## Ga₂Al₂P₃Cl₃, slab model of the (100) surface, with a thickness of about 10 Å, orientation given in the ordered crystal's own axes
DFT (PBEsol) results
lattice constant a: 6.143 Å
lattice constant b: 6.320 Å
mean distance to the closest neighbouring atom: 2.345 Å
out-of-plane distance between the outermost atoms: 8.926 Å

## tetragonal AgBS₂ [I-42d]
DFT (PBE) results
compression modulus: 92 GPa

## orthorhombic AgAl₃ [Cmmm], neutral silver-on-aluminum antisite defect (AgAl) (next to 4 Ag and 8 Al), supercell size: 32 atoms, chemical potential limit: Ag-rich
PET-MAD-S 1.6 (machine-learned potential) results
E_form: -0.07 eV

## CuPt-ordered InGaSb2 [R3m], (11-20) surface, 4.4 Å film
DFT (LDA) results
conduction band minimum below the vacuum level: 4.04 eV

## GaAl2P3 [P3m1], (11-20) surface, 7.7 Å film
optB88-vdW results
conduction band minimum below the vacuum level: 4.38 eV

## orthorhombic Nb₂CN [Imm2]
DFT (PBEsol) results
calculated bandgap energy: 0.00 eV

## tetragonal Li₂Sn₅ [P4/mbm], (1 0 0) face, film thickness 10.2 Å
DFT (r2SCAN) results
electronic density of states near the Fermi level (within about 0.2 eV): 0.469 states/eV per atom

## O3-NaRhO₂, neutral interstitial hydrogen atom (Hᵢ), simulation box of 28 atoms
DFT (PBEsol) results
calculated widest band gap in the vicinity of the Fermi level: 0.498 eV
calculated highest occupied to lowest unoccupied eigenvalue gap: 0.498 eV
experiment: undoped NaRhO2 (R-3m): band gap = 1.8 eV (298 K, UV-vis diffuse reflectance)

## orthorhombic PtNiSi₂ [Pmc2₁], (0 1 0) face, film thickness 17.6 Å
DFT (PBE) results
mean distance to the closest neighbouring atom: 2.337 Å
slab thickness between the outermost nuclei: 16.26 Å
smallest interatomic separation: 2.286 Å

## BiCuSeO [P4/nmm], neutral Bi vacancy, 32-atom cell
AM05 results
calculated widest band gap in the vicinity of the Fermi level: 0.491 eV
calculated highest occupied to lowest unoccupied eigenvalue gap: 0.000 eV
experiment: undoped BiCuSeO (ZrSiCuAs type, P4/nmm): band gap = 0.8 eV (approximate)

## cubic CaCd₃ [Pm-3m], neutral calcium self-interstitial (Caᵢ), simulation box of 32 atoms
DFT (PBEsol) results
electronic density of states near the Fermi level (within about 0.4 eV): 0.504 states/eV per atom

## hexagonal ReO₃ [P6₃22], rhenium-site tantalum (TaRe), +1.5% (0001) epitaxial strain, dopant fraction 1/6
PBE+U results
electronic density of states near the Fermi level (within about 0.4 eV): 0.253 states/eV per atom

## ZnO [F-43m], (110) surface, 9.8 Å film
PBE+D4 results
VBM depth below vacuum: 6.02 eV
experiment: ZnO (P63mc): ionisation energy = 7.4 eV

## monoclinic InGa₅Al₄Sb₁₀ [Pm]
r2SCAN+D3(BJ) results
calculated bandgap energy: 0.51 eV

## trigonal Mo₂Se₃Te [P3m1], neutral vacancy on the molybdenum sublattice (VMo) (next to 3 Se and 3 Te), simulation box of 24 atoms
PBE0 results
total spin magnetic moment of the cell: 0.000 μ_B
highest spin moment of any atom: 0.000 μ_B

## trigonal AgInS₂ [P3m1], (11-20) face, film thickness 4.1 Å
DFT (PBEsol) results
surface energy: 0.23 J m⁻²

## WZ AlAs, (10-10) face, film thickness 17.4 Å
HSE03 results
conduction band minimum below the vacuum level: 3.64 eV
experiment: AlAs (F-43m): electron affinity = 3.5 eV (300 K)

## BiSb3STe5 [Cm], neutral Te vacancy (site 1 of 5), 30-atom cell, from the pure elements
PBE+D3(BJ) results
E_form: 1.62 eV

## trigonal Cd₂HgS₂Se [P3m1], (11-20) face, film thickness 4.3 Å
DFT (PBE) results
conduction band minimum below the vacuum level: 4.09 eV

## rhombohedral Cd₃Hg₂S₄Se [R3m], (11-20) face, film thickness 8.5 Å
PBE0 results
calculated minimum direct band gap: 2.649 eV

## CoNiSi4 [R-3m], neutral Co-on-Ni antisite, 48-atom cell, from the pure elements
SevenNet-l3i5 (machine-learned potential) results
E_form: -0.45 eV

## triclinic Si₆BiGe₅ [P1], well-separated dopants
DFT (PBEsol) results
remark: doubtful
defect pairing energy (negative when pairing is favourable): -0.256 eV

## orthorhombic HfNbC₂ [Pmmn], (0 1 0) face, film thickness 9.1 Å
DFT (LDA) results
calculated bandgap energy: 0.00 eV

## orthorhombic Sn₃ZnO₄ [Pmm2], two-dimensional (2D) nanosheet, 2 ML
PBE+D3(BJ) results
mean distance to the closest neighbouring atom: 2.121 Å
out-of-plane distance between the outermost atoms: 7.155 Å
mean interlayer distance: 4.784 Å